Simulation summary

PbTi4O9 (space group C2) by PBEsol -> V/N 13.5 Å³/atom
Au4AgCuAl2 (space group R-3m) by EAM (force field) -> elastic constant C11 138.2 GPa, elastic constant C12 88.65 GPa, elastic constant C13 68.90 GPa, elastic constant C33 158.5 GPa, elastic constant C44 5.79 GPa
Zr2CoRuSi2 (space group C2/m) by HSE06 -> theoretical VBM–CBM gap 0.00 eV
MgHg5Te6 (space group P3m1), +1% [11-20] uniaxial strain by SevenNet-l3i5 (machine-learned potential) -> V/N 36.8 Å³/atom
ordered Sn2CTe0.5Se0.5 (space group P-6m2), at 3 GPa by r2SCAN -> electronic density of states near the Fermi level (within about 0.2 eV) 0.365 states/eV per atom
XeF4 (space group I4/m), at 4 GPa by HLE17 -> hole conductivity effective mass (directional harmonic mean) 2.759 m_e
Hf2AuNiCu2In2 (space group P-4m2) by SevenNet-l3i5 (machine-learned potential) -> elastic constant C44 37.07 GPa, VRH Poisson's ratio 0.397, aggregate compressional wave velocity VP 3.587 km s⁻¹, transverse sound velocity vt of the polycrystalline aggregate 1.483 km s⁻¹, Debye temperature (elastic) 194.6 K
Hf2TaGe2 (space group P4/mbm) by optB88-vdW -> electronic density of states near the Fermi level (within about 0.2 eV) 0.398 states/eV per atom
MnCo5Tl6 (space group Cmmm) by PBEsol -> longest center-to-vertex distance in the Co coordination polyhedron 3.210 angstrom
Au2GeO3 (space group Imm2) by MACE-MPA-0 (machine-learned potential) -> lowest optical-branch frequency at the BZ center (negative for an imaginary mode) -108.7 1/cm
HfIr3 (space group Pm-3m), at 2 GPa by HISS+SOC -> V/N 15.0 Å³/atom; vs expt.: HfIr3 (Pm-3m) at ambient pressure: volume = 15.23 Å³/atom (diffraction)
ZnO2 (space group Pa-3) by BLYP -> theoretical VBM–CBM gap 2.36 eV; vs expt.: ZnO2 (Pa-3): band gap = 4.5 eV (nanostructure, optical measurement)
HgGaCl4 (space group P-1), at 1 GPa by PBEsol+D3(BJ) -> V/N 22.3 Å³/atom
LiNbCoAl (space group P-43m) by r2SCAN -> enthalpy of formation -0.13 eV atom⁻¹
GeC (space group R3m) by LAK -> hole conductivity effective mass (directional harmonic mean) 0.397 m_e
La6Co2Pt (space group P-31m) by SOGGA -> electronic density of states near the Fermi level (within about 0.2 eV) 1.000 states/eV per atom